lithium carbodiimide (Li2CN2) (space group I4/mmm), +1.5% (001) biaxial strain by GGA-PBEsol => vL (polycrystal) 6.735 km s⁻¹, transverse acoustic velocity vT in polycrystalline form 3.175 km s⁻¹, Debye temperature ΘD from the average sound velocity 466.3 K
Al4Sb3P (space group P-43m) by PET-OMAD-S (machine-learned potential) => vL (polycrystal) 4.969 km s⁻¹, transverse acoustic velocity vT in polycrystalline form 2.747 km s⁻¹, Debye temperature ΘD from the average sound velocity 304.9 K
zincblende boron phosphide, +2.4% [111] uniaxial strain by GGA-PBEsol => vL (polycrystal) 11.18 km s⁻¹, transverse acoustic velocity vT in polycrystalline form 7.338 km s⁻¹, Debye temperature ΘD from the average sound velocity 1052 K; vs lab value: unstrained BP (F-43m): Debye temperature 985 K
Na4MgZn3As4 (space group I-42m) by DFT-LDA => vL (polycrystal) 4.258 km s⁻¹, transverse acoustic velocity vT in polycrystalline form 2.414 km s⁻¹, Debye temperature ΘD from the average sound velocity 296.2 K
ScInSi2O7 (space group C2) by GGA-PBEsol => vL (polycrystal) 7.766 km s⁻¹, transverse acoustic velocity vT in polycrystalline form 3.992 km s⁻¹, Debye temperature ΘD from the average sound velocity 584.7 K
β-tin monotelluride by DFT-LDA => vL (polycrystal) 3.742 km s⁻¹, transverse acoustic velocity vT in polycrystalline form 2.202 km s⁻¹, Debye temperature ΘD from the average sound velocity 232.8 K; vs lab value: longitudinal speed of sound 3005 m/s, transverse speed of sound 1750 m/s (ultrasonic pulse echo), Debye temperature 170.5 K (NaCl type, 4.5e+20 carriers per cm³, from elastic constants)
beta-mercuric sulfide (space group F-43m) by GGA-PBEsol => vL (polycrystal) 3.267 km s⁻¹, transverse acoustic velocity vT in polycrystalline form 1.432 km s⁻¹, Debye temperature ΘD from the average sound velocity 163.6 K; vs lab value: HgS (cinnabar, P3121): longitudinal speed of sound 2.4 km/s, transverse speed of sound 1.27 km/s; HgS (phase not stated): Debye temperature 152 K (calorimetric, extrapolated to 0 K)
Ta3TiC4 (space group Pm-3m) by GGA-PBEsol => vL (polycrystal) 7.188 km s⁻¹, transverse acoustic velocity vT in polycrystalline form 4.333 km s⁻¹, Debye temperature ΘD from the average sound velocity 646.6 K
Ta3AlC (space group Pm-3m) by PET-OMAD-S (machine-learned potential) => vL (polycrystal) 4.766 km s⁻¹, transverse acoustic velocity vT in polycrystalline form 2.133 km s⁻¹, Debye temperature ΘD from the average sound velocity 289.0 K
C15 HfNi2 by PET-OMAD-S (machine-learned potential) => vL (polycrystal) 4.779 km s⁻¹, transverse acoustic velocity vT in polycrystalline form 2.559 km s⁻¹, Debye temperature ΘD from the average sound velocity 358.8 K
palladium (Pd) (space group Fm-3m) by GGA-PBEsol => vL (polycrystal) 4.787 km s⁻¹, transverse acoustic velocity vT in polycrystalline form 2.090 km s⁻¹, Debye temperature ΘD from the average sound velocity 287.5 K; vs lab value: longitudinal speed of sound 4.68 km/s (polycrystal), transverse speed of sound 1.9 km/s (fcc), Debye temperature 274 K (compiled low-temperature limit)
B2 RhAl (space group Pm-3m) by GGA-PBE => vL (polycrystal) 6.306 km s⁻¹, transverse acoustic velocity vT in polycrystalline form 3.377 km s⁻¹, Debye temperature ΘD from the average sound velocity 471.1 K
rocksalt potassium chloride (space group Fm-3m) by GGA-PBEsol => vL (polycrystal) 3.991 km s⁻¹, transverse acoustic velocity vT in polycrystalline form 2.225 km s⁻¹, Debye temperature ΘD from the average sound velocity 237.0 K; vs lab value: longitudinal speed of sound 3.915 km/s (NaCl structure, polycrystal, derived from elastic constants and density, VRH average), transverse speed of sound 2.18 km/s (sylvite, isotropic polycrystalline average), Debye temperature 230 K (approximate)
cubic BaF2 (space group Fm-3m) by PET-OMAD-S (machine-learned potential) => vL (polycrystal) 4.318 km s⁻¹, transverse acoustic velocity vT in polycrystalline form 2.108 km s⁻¹, Debye temperature ΘD from the average sound velocity 262.1 K; vs lab value: longitudinal speed of sound 4.35 km/s (fluorite, polycrystal), transverse speed of sound 2.28 km/s (fluorite, polycrystal), Debye temperature 294 K (CaF2 type, 298 K, diffraction, X-ray Debye-Waller factors)
AuCu3-type YIn3 (space group Pm-3m) by PET-MAD-S 1.6 (machine-learned potential) => vL (polycrystal) 3.486 km s⁻¹, transverse acoustic velocity vT in polycrystalline form 1.911 km s⁻¹, Debye temperature ΘD from the average sound velocity 218.3 K
GaAl2PSb2 (space group Cm) by GGA-PBEsol => vL (polycrystal) 5.023 km s⁻¹, transverse acoustic velocity vT in polycrystalline form 2.833 km s⁻¹, Debye temperature ΘD from the average sound velocity 317.5 K